Calculated properties

According to PBE, rhombohedral Ti₂CN(11-20) (space group #166) (slab thickness = 7.6 Å) has an E_surf of 3.11 J/m^2.
According to PBE, orthorhombic NiPdGe₂(100) (space group #31) (slab thickness = 7.1 Å) has a density of states N(E) averaged over approximately E_F ± 0.4 eV of 0.511 states/eV per atom.
At the RPBE level, a neutral Liᵢ center in hexagonal In₂CaAs₂ (space group #194) (30 atoms per supercell) shows a calculated electronic gap between occupied and empty levels of 0.000 eV.
According to PBE+D3(BJ), a nanosheet of monoclinic Ga₂Te₂ClI (space group #10) (1 ML) has a ΔE_f of -0.59 eV/atom.
At the PBEsol level, Hf4N3 (space group I4/mmm) shows a density of states N(E) averaged over approximately E_F ± 0.2 eV of 0.430 states/eV per atom.
According to PBE+D3(BJ), Sb substituting for S in PtSTe (space group P3m1) (16.7% Sb) has a density of states N(E) averaged over approximately E_F ± 0.4 eV of 0.285 states/eV per atom.
Experimentally, InP (P63mc) has a band gap of 1.42 eV (nanostructure, 300 K, photoluminescence). According to HSE06@PBE, wurtzite InP(11-20) (space group #186) (slab thickness = 10.4 Å) has a calculated minimum vertical band gap of 1.921 eV.
In the lab, CdS (phase not stated) shows an ionisation energy of 6.7 eV (single crystal, (110) face, 1x1 surface). At the HSE06 level, zincblende CdS(110) (space group #216) (slab thickness = 16.7 Å) shows a valence band maximum below the vacuum level of 6.63 eV.
At the HSEsol level, monoclinic InAlSc₄N₆(010) (space group #12) (slab thickness = 9.4 Å) shows an electron affinity (EA) of 2.03 eV.
At the PBE level, orthorhombic Si₃GeSn₂(100) (space group #44) (hydrogen-terminated film, 4.1 Å thick) shows an electron affinity (EA) of 3.31 eV.
Measurements on SiC (phase not stated) find a formation enthalpy of -65 kJ/mol (298 K). At the PET-OMat-S (machine-learned potential) level, orthorhombic SiC (space group #45) shows a ΔE_f of 0.42 eV/atom.
Experimentally, AlAs (F-43m) has an ionisation energy of 6 eV. At the LAK level, zincblende AlAs(110) (slab thickness = 10.1 Å) shows a valence band maximum below the vacuum level of 5.67 eV.
At the EAM (force field) level, Fe2Pt3Ni3 (space group P4mm) shows a bulk modulus B_0 of 187 GPa.
At the PBE level, monoclinic ZrHfN₂ (space group #12) shows a lowest zone-centre optic mode frequency (negative when imaginary) of 133.4 1/cm.
According to PBE+U, a Cd_Fe center in rhombohedral FeCrO₃ (space group #148) (on 1 of 8 sublattice sites) has a total spin moment m_s of the cell of 12 Bohr magnetons and a maximum spin magnetic moment on a single atom of 4.196 Bohr magnetons.
At the PBEsol level, rhombohedral KCsH₂ (space group #166) shows a unit-cell edge length a of 4.169 Å and a lattice parameter c of 20.82 Å.
At the PBE+D3(BJ) level, a nanosheet of trigonal HfSeTe (space group #156) (2L) shows an energy of cleavage of 0.48 J/m^2.
At the LDA level, rocksalt NiO(110) (slab thickness = 8.6 Å) (remark: doubtful) shows a density of states N(E) averaged over approximately E_F ± 0.2 eV of 0.775 states/eV per atom.
At the PET-OMat-S (machine-learned potential) level, a neutral v_Mg center in C15 Zn₂Mg (in the magnesium-rich limit, using a cell of 24 atoms) shows a defect formation energy of 0.95 eV.
At the revPBE level, Cd4Se3S (space group Pm-3m) (remark: doubtful: it includes the strain energy of another functional's geometry) shows a ΔE_f of -0.44 eV/atom.
At the PBE+D3(BJ) level, a nanosheet of rhombohedral Sb₂Se₂Te (space group #160) (2L) (remark: doubtful) shows a valence band maximum below the vacuum level of 5.39 eV.
At the PBE level, monoclinic BiS₂(001) (space group #12) (slab thickness = 13.2 Å) shows an electron affinity (EA) of 3.87 eV.
According to PBE, cubic Si₃Ge₅ (space group #215) has a unit-cell edge length a of 5.648 Å.
According to r²SCAN, F substituting for O (next to 4 Zn) in CdZnO2 (space group P3m1) (1 in 16) has a calculated widest band gap in the vicinity of the Fermi level of 0.206 eV and a calculated electronic gap between occupied and empty levels of 0.000 eV.